DFT results

| Formula | Space group | System | experimental value | Functional | Remark | Computed band gap [eV] |
|---|---|---|---|---|---|---|
| trigonal Te | P3121 | +4.5% shear strain between [0001] and [1-100] | unstrained Te (trigonal, P3121): band gap 0.32 eV (quoted from earlier literature) | DFT (PBEsol) | doubtful: it relaxed to a cell whose proportions differ from the given one's by over 8% | 0.0 |
| trigonal Mg2SSe3Zn2 | P3m1 | +2% uniaxial strain along [11-20], other dimensions held | - | B1WC | - | 2.5 |
| tetragonal AlCu2GaS4 | I-4 | - | - | r2SCAN+D4 | - | 1.7 |
| AgGaSi5 | P4/mmm | on the lattice of AgGaAl5 | - | HISS+SOC | - | 0.0 |
| rhombohedral CdLi2MgN2 | R3m | - | - | r2SCAN+D3(BJ) | - | 0.8 |
| tetragonal GePTa | P4/nmm | - | - | WC | - | 0.0 |
| tetragonal Al2MoPt | P4/mmm | -3% biaxial strain in the (001) plane | - | DFT (PBEsol) | - | 0.0 |
| hexagonal SZn | - | +2.25% shear strain between [0001] and [1-100] | unstrained SZn (2H, P63mc): band gap 3.91 eV (2 K, gap at Gamma) | GLLB-SC | - | 3.7 |
| tetragonal O4SiTi | I-4 | -1.5% biaxial strain in the (001) plane | - | HSE12s | doubtful: the result may owe much to the strain of another method's geometry | 6.3 |
| tetragonal Cu2Ti3 | I4/mmm | - | - | HSE06 hybrid DFT | - | 0.0 |
| 1T-PtTe2 | - | +1.5% shear strain between [1-100] and [11-20] | PtTe2 (1T monolayer, P-3m1): band gap 0.51 eV (monolayer, film, scanning tunneling spectroscopy) | LDA (VWN) | - | 0.0 |
| trigonal ordered Ge0.2Si0.8C | P3m1 | on the lattice of SnSi4C5 | - | TPSSh | - | 2.1 |
| tetragonal OPb | I4/m | - | OPb (α, P4/nmm): band gap 1.96 eV (direct) | vdW-DF2 | - | 0.9 |
| HfTi4S10 | C2/m | - | - | PBEsol0 | - | 1.4 |
| MgBi2Te4 | R-3m | - | - | BEEF-vdW | - | 0.8 |
| monoclinic ordered In0.5Al0.5Se | Cc | - | - | HSE06 hybrid DFT | - | 1.1 |
| rhombohedral Ag2GaSr | R-3m | - | - | HSE06 hybrid DFT | - | 0.0 |
| hexagonal CaP | P-6m2 | - | - | DFT (PBEsol) | - | 0.3 |
| monoclinic InO8SbV2 | P2 | - | - | B3PW91 | - | 3.7 |
| BaPb2V6O18 | C2 | +3% shear strain between [001] and [010] | - | HISS | - | 4.7 |
| tetragonal Cd2CuGaSe4 | I-4 | -2.4% biaxial strain in the (110) plane | - | DD-r2SCANH | - | 1.3 |
| orthorhombic ordered AlP0.5As0.5 | Pmc21 | +0.5% uniaxial strain along [100] | - | DSH | - | 2.5 |
| orthorhombic Li2S | Pnma | - | - | HSE06 hybrid DFT | - | 4.9 |
| trigonal HgMg2MnTe4 | P3m1 | - | - | HSE06 hybrid DFT | not the ground state | 1.3 |
| rhombohedral AgCl6Na2Rh | R3 | - | - | HSE06 hybrid DFT | - | 3.5 |
| tetragonal Ba2H2S | I4/mmm | - | - | DFT (PBEsol) | - | 2.3 |
| orthorhombic CaMgP2Sr | Cmc21 | - | - | HISS | - | 2.2 |
| rhombohedral BaIr2Ru | R3m | - | - | DFT (PBEsol) | - | 0.0 |
| ilmenite CdO3Sn | R-3 | -0.75% uniaxial strain along [11-20] | unstrained CdO3Sn (ilmenite, R-3): band gap 3.07 eV | evGW0@r2SCAN | - | 2.7 |
| monoclinic Al2InNSb2 | Cm | - | - | HSE03 | - | 0.0 |
| cubic GeNi7 | Fm-3m | +1.2% biaxial strain in the (001) plane | - | DFT (PBEsol) | - | 0.0 |
| InSbSSe2 | P3m1 | - | - | evGW@r2SCAN | - | 0.9 |